{"compound": "orthorhombic RaCd2Sb2", "space_group": "Pnma, no. 62", "system": "temperature: 300", "method": "Boltzmann equation in PET-MAD, on a structure that the potential relaxed and DFT didn't", "mean phonon thermal conductivity κph at 300 K from the Peierls-Boltzmann equation with a learned interatomic potential [W m-1 K-1]": 0.63, "κL along the highest-κL direction (BTE, MLIP, 300 K) [W m-1 K-1]": 0.84, "lattice thermal conductivity along the least conductive direction at 300 K (BTE, machine-learned potential) [W m-1 K-1]": 0.53, "lattice thermal conductivity anisotropy ratio κ_max/κ_min at 300 K (BTE, machine-learned potential)": 1.59, "average isotopically pure lattice thermal conductivity at 300 K (BTE, machine-learning potential) [W m-1 K-1]": 0.63, "average phonon linewidth as a percentage of frequency at 300 K from a BTE calculation with a machine learning potential (MLP) [%]": 3.76}
{"compound": "hexagonal Li2WN2", "space_group": "P63/mmc, no. 194", "system": "temperature: 300", "method": "Boltzmann equation in PET-MAD, on a structure that the potential relaxed and DFT didn't", "mean phonon thermal conductivity κph at 300 K from the Peierls-Boltzmann equation with a learned interatomic potential [W m-1 K-1]": 63.12, "κL along the highest-κL direction (BTE, MLIP, 300 K) [W m-1 K-1]": 88.07, "lattice thermal conductivity along the least conductive direction at 300 K (BTE, machine-learned potential) [W m-1 K-1]": 13.21, "lattice thermal conductivity anisotropy ratio κ_max/κ_min at 300 K (BTE, machine-learned potential)": 6.67, "average isotopically pure lattice thermal conductivity at 300 K (BTE, machine-learning potential) [W m-1 K-1]": 66.71, "average phonon linewidth as a percentage of frequency at 300 K from a BTE calculation with a machine learning potential (MLP) [%]": 0.32}
{"compound": "trigonal LiMnAlF6", "space_group": "P321, no. 150", "system": "temperature: 300", "method": "Boltzmann equation in PET-OMat, on a structure that the potential relaxed and DFT didn't", "remark": "without scattering by spins", "mean phonon thermal conductivity κph at 300 K from the Peierls-Boltzmann equation with a learned interatomic potential [W m-1 K-1]": 2.58, "κL along the highest-κL direction (BTE, MLIP, 300 K) [W m-1 K-1]": 2.79, "lattice thermal conductivity along the least conductive direction at 300 K (BTE, machine-learned potential) [W m-1 K-1]": 2.48, "lattice thermal conductivity anisotropy ratio κ_max/κ_min at 300 K (BTE, machine-learned potential)": 1.12, "average isotopically pure lattice thermal conductivity at 300 K (BTE, machine-learning potential) [W m-1 K-1]": 2.60, "lattice contribution to the a-axis thermal conductivity at 300 K (MLFF + BTE) [W m-1 K-1]": 2.48}
{"compound": "tetragonal CsSrSb", "space_group": "P4/nmm, no. 129", "system": "temperature: 300", "method": "Boltzmann equation in PET-MAD, on a structure that the potential relaxed and DFT didn't", "mean phonon thermal conductivity κph at 300 K from the Peierls-Boltzmann equation with a learned interatomic potential [W m-1 K-1]": 1.29, "κL along the highest-κL direction (BTE, MLIP, 300 K) [W m-1 K-1]": 1.51, "lattice thermal conductivity along the least conductive direction at 300 K (BTE, machine-learned potential) [W m-1 K-1]": 0.83, "lattice thermal conductivity anisotropy ratio κ_max/κ_min at 300 K (BTE, machine-learned potential)": 1.83, "average isotopically pure lattice thermal conductivity at 300 K (BTE, machine-learning potential) [W m-1 K-1]": 1.29, "average phonon linewidth as a percentage of frequency at 300 K from a BTE calculation with a machine learning potential (MLP) [%]": 2.00}
{"compound": "CuGaTe2", "space_group": "I-42d", "system": "temperature: 300", "method": "Boltzmann equation in PET-MAD, on a structure that the potential relaxed and DFT didn't", "mean phonon thermal conductivity κph at 300 K from the Peierls-Boltzmann equation with a learned interatomic potential [W m-1 K-1]": 12.22, "κL along the highest-κL direction (BTE, MLIP, 300 K) [W m-1 K-1]": 12.25, "lattice thermal conductivity along the least conductive direction at 300 K (BTE, machine-learned potential) [W m-1 K-1]": 12.14, "lattice thermal conductivity anisotropy ratio κ_max/κ_min at 300 K (BTE, machine-learned potential)": 1.01, "average isotopically pure lattice thermal conductivity at 300 K (BTE, machine-learning potential) [W m-1 K-1]": 12.49, "average phonon linewidth as a percentage of frequency at 300 K from a BTE calculation with a machine learning potential (MLP) [%]": 1.02, "measured": "thermal conductivity 7.4 W/(m K) (300 K)"}
{"compound": "ZnGeN2", "space_group": "Pmc21", "system": "temperature: 300", "method": "Boltzmann equation in PET-MAD, on a structure that the potential relaxed and DFT didn't", "mean phonon thermal conductivity κph at 300 K from the Peierls-Boltzmann equation with a learned interatomic potential [W m-1 K-1]": 75.52, "κL along the highest-κL direction (BTE, MLIP, 300 K) [W m-1 K-1]": 83.32, "lattice thermal conductivity along the least conductive direction at 300 K (BTE, machine-learned potential) [W m-1 K-1]": 66.94, "lattice thermal conductivity anisotropy ratio κ_max/κ_min at 300 K (BTE, machine-learned potential)": 1.24, "average isotopically pure lattice thermal conductivity at 300 K (BTE, machine-learning potential) [W m-1 K-1]": 84.65, "average phonon linewidth as a percentage of frequency at 300 K from a BTE calculation with a machine learning potential (MLP) [%]": 0.58}
{"compound": "tetragonal BeGa2GeN4", "space_group": "I-4, no. 82", "system": "temperature: 300", "method": "Boltzmann equation in PET-MAD, on a structure that the potential relaxed and DFT didn't", "mean phonon thermal conductivity κph at 300 K from the Peierls-Boltzmann equation with a learned interatomic potential [W m-1 K-1]": 72.13, "κL along the highest-κL direction (BTE, MLIP, 300 K) [W m-1 K-1]": 74.48, "lattice thermal conductivity along the least conductive direction at 300 K (BTE, machine-learned potential) [W m-1 K-1]": 67.45, "lattice thermal conductivity anisotropy ratio κ_max/κ_min at 300 K (BTE, machine-learned potential)": 1.10, "average isotopically pure lattice thermal conductivity at 300 K (BTE, machine-learning potential) [W m-1 K-1]": 82.28, "average phonon linewidth as a percentage of frequency at 300 K from a BTE calculation with a machine learning potential (MLP) [%]": 0.27}
{"compound": "orthorhombic Zn2AsN3", "space_group": "Imm2, no. 44", "system": "temperature: 300", "method": "Boltzmann equation in PET-MAD, on a structure that the potential relaxed and DFT didn't", "mean phonon thermal conductivity κph at 300 K from the Peierls-Boltzmann equation with a learned interatomic potential [W m-1 K-1]": 45.83, "κL along the highest-κL direction (BTE, MLIP, 300 K) [W m-1 K-1]": 48.55, "lattice thermal conductivity along the least conductive direction at 300 K (BTE, machine-learned potential) [W m-1 K-1]": 44.10, "lattice thermal conductivity anisotropy ratio κ_max/κ_min at 300 K (BTE, machine-learned potential)": 1.10, "average isotopically pure lattice thermal conductivity at 300 K (BTE, machine-learning potential) [W m-1 K-1]": 49.16, "average phonon linewidth as a percentage of frequency at 300 K from a BTE calculation with a machine learning potential (MLP) [%]": 0.75}
{"compound": "monoclinic Ba2LaPN4", "space_group": "P21/m, no. 11", "system": "temperature: 300", "method": "Boltzmann equation in PET-MAD, on a structure that the potential relaxed and DFT didn't", "mean phonon thermal conductivity κph at 300 K from the Peierls-Boltzmann equation with a learned interatomic potential [W m-1 K-1]": 2.31, "κL along the highest-κL direction (BTE, MLIP, 300 K) [W m-1 K-1]": 3.34, "lattice thermal conductivity along the least conductive direction at 300 K (BTE, machine-learned potential) [W m-1 K-1]": 1.48, "lattice thermal conductivity anisotropy ratio κ_max/κ_min at 300 K (BTE, machine-learned potential)": 2.26, "average isotopically pure lattice thermal conductivity at 300 K (BTE, machine-learning potential) [W m-1 K-1]": 2.32, "average phonon linewidth as a percentage of frequency at 300 K from a BTE calculation with a machine learning potential (MLP) [%]": 1.74}
{"compound": "monoclinic SnV2O4F2", "space_group": "C2/m, no. 12", "system": "temperature: 300", "method": "Boltzmann equation in PET-OMat, on a structure that the potential relaxed and DFT didn't", "mean phonon thermal conductivity κph at 300 K from the Peierls-Boltzmann equation with a learned interatomic potential [W m-1 K-1]": 12.46, "κL along the highest-κL direction (BTE, MLIP, 300 K) [W m-1 K-1]": 20.34, "lattice thermal conductivity along the least conductive direction at 300 K (BTE, machine-learned potential) [W m-1 K-1]": 7.17, "lattice thermal conductivity anisotropy ratio κ_max/κ_min at 300 K (BTE, machine-learned potential)": 2.84, "average isotopically pure lattice thermal conductivity at 300 K (BTE, machine-learning potential) [W m-1 K-1]": 12.56, "average phonon linewidth as a percentage of frequency at 300 K from a BTE calculation with a machine learning potential (MLP) [%]": 1.56}
{"compound": "triclinic CuBe3BS5", "space_group": "P1, no. 1", "system": "temperature: 300", "method": "Boltzmann equation in PET-MAD, on a structure that the potential relaxed and DFT didn't", "mean phonon thermal conductivity κph at 300 K from the Peierls-Boltzmann equation with a learned interatomic potential [W m-1 K-1]": 16.01, "κL along the highest-κL direction (BTE, MLIP, 300 K) [W m-1 K-1]": 17.14, "lattice thermal conductivity along the least conductive direction at 300 K (BTE, machine-learned potential) [W m-1 K-1]": 15.11, "lattice thermal conductivity anisotropy ratio κ_max/κ_min at 300 K (BTE, machine-learned potential)": 1.13, "average isotopically pure lattice thermal conductivity at 300 K (BTE, machine-learning potential) [W m-1 K-1]": 16.22, "average phonon linewidth as a percentage of frequency at 300 K from a BTE calculation with a machine learning potential (MLP) [%]": 0.83}
{"compound": "tetragonal Zn3Al2Si7Se4", "space_group": "P-4m2, no. 115", "system": "temperature: 300, grain: 20", "method": "Boltzmann equation in PET-MAD, on a structure that the potential relaxed and DFT didn't", "mean phonon thermal conductivity κph at 300 K from the Peierls-Boltzmann equation with a learned interatomic potential [W m-1 K-1]": 13.94, "κL along the highest-κL direction (BTE, MLIP, 300 K) [W m-1 K-1]": 16.94, "lattice thermal conductivity along the least conductive direction at 300 K (BTE, machine-learned potential) [W m-1 K-1]": 7.93, "lattice thermal conductivity anisotropy ratio κ_max/κ_min at 300 K (BTE, machine-learned potential)": 2.14, "average isotopically pure lattice thermal conductivity at 300 K (BTE, machine-learning potential) [W m-1 K-1]": 14.63, "average phonon linewidth as a percentage of frequency at 300 K from a BTE calculation with a machine learning potential (MLP) [%]": 0.62}